Simulation summary

BiY2I2 [P-3m1]; r2SCAN+rVV10; net spin moment 0.00 Bohr magnetons per atom
AlGeO3 [P-31m]; r2SCAN+rVV10; formation energy per atom -2.51 eV per atom
Pt2Be [I4/mmm]; DFT (r2SCAN); r2SCAN resistivity of a square wire of width 8 nm at 300 K 9.5 μΩ-cm
RuMnAs [P-62m]; DFT (r2SCAN); transport spin polarization -45 %; lowest Drude plasma frequency in any crystal direction 2.10 eV; ħω_p (largest principal component) 4.04 eV; ρλ figure of merit 29.7 10⁻¹⁶ Ω m²; ρλ figure of merit along the optimum axis 15.1 10⁻¹⁶ Ω m²; resistivity scaling figure of merit ρ0 × λ (worst axis) 57.3 10⁻¹⁶ Ω m²
SnInNa2 [P4/mmm]; r2SCAN+rVV10; solar absorptivity of a planar surface 24 %; quasi-static Q_LSPR (−ε1/ε2) at 633 nm 3.37; R at 633 nm 66 %; visible light transmittance of a film 10 nm thick 56 %; difference in reflectivity between polarization directions at a wavelength of 633 nm 77 points
SrRa2I6 [Immm]; DFT (r2SCAN); atomic volume 48.5 Å3/atom
PdRuZr2 [Fm-3m]; DFT (r2SCAN); mass density 9.02 g/cm³; E_compound − E_competing phases 86 meV per atom; cohesive energy of the solid 6.06 eV per atom; N(EF) 0.83 per eV per atom
Ag3TeBr [R3]; r2SCAN+rVV10; mass density 7.13 g/cm³; E_compound − E_competing phases 34 meV per atom; cohesive energy of the solid 2.90 eV per atom
HgPd2 [I4_1/amd]; r2SCAN+rVV10; net spin moment 0.00 Bohr magnetons per atom
InZnMg2 [Fm-3m]; DFT (r2SCAN); mass density 4.72 g/cm³; E_compound − E_competing phases 84 meV per atom; cohesive energy of the solid 1.88 eV per atom; N(EF) 0.32 per eV per atom
Cu4CaSrSi4 [P4/mmm]; DFT (r2SCAN); formation energy per atom -0.40 eV per atom
Tl2SiF6 [Fm-3m], gap: HSE06, wavelength: 589, thickness: 500; an independent-particle absorption spectrum (r2SCAN, shifted to HSE06's gap) (remark: on HSE06's gap); linear absorption coefficient at a wavelength of 589 nm 0.00 per μm; theoretical maximum solar cell efficiency for a film 500 nm thick 0.0 %; refractive index at 589 nm 1.66; optical birefringence at 589 nm 0.000; Vd 41.0 [experiment: refractive index = 1.546 (powder, at 589 nm, grain immersion in white light)]
NdSBr [P2_1/c]; hybrid DFT (HSE06) (remark: 4f levels left out); calculated direct band gap 3.59 eV
Mg2RuH6 [Fm-3m]; r2SCAN+rVV10; mass density 3.62 g/cm³; E_compound − E_competing phases -103 meV per atom; cohesive energy of the solid 3.11 eV per atom
NaPbScS3 [Imm2]; DFT (r2SCAN); mass density 4.55 g/cm³
Ba3PCl3 [Pm-3m]; a fit to the RPA's screening (on r2SCAN's bands); screening wave vector 1.13 Å⁻¹
CuKSe [P6_3/mmc]; hybrid DFT (HSE06); calculated direct band gap 1.42 eV
Nb2BaO6 [C2/m]; r2SCAN+rVV10; mass density 5.35 g/cm³; E_compound − E_competing phases 112 meV per atom; cohesive energy of the solid 6.71 eV per atom [experiment: Nb2BaO6 (orthorhombic): density = 5.44 g/cm³ (298 K)]
Li4BH4Cl3 [P31c]; DFT (r2SCAN); maximum shear piezoelectric coefficient 22.9 pC/N; maximum thickness-shear mode (TSM) coupling k² 8.6 %
RbBe2F5 [P321]; r2SCAN+rVV10; formation energy per atom -3.46 eV per atom
K2NaS3C3N3 [R3c]; DFT (r2SCAN); atomic volume 22.5 Å3/atom
TcTi4 [Cmcm]; DFT (r2SCAN); r2SCAN logarithmically averaged phonon energy ħω_log 19.0 meV; clean-limit London penetration depth (r2SCAN) 74 nm; r2SCAN superconducting coherence length in the clean limit 51 nm; Fermi-surface variation of the superconducting energy gap Δ calculated with r2SCAN 63 %; λ⟨ω²⟩ (r2SCAN) 308 meV²; μ₀H_c(0 K) 68 mT
TiPbO3 [P4mm]; DFT (LDA); calculated direct band gap 1.92 eV
AgSbI4 [Imma]; r2SCAN+rVV10; formation energy per atom -0.31 eV per atom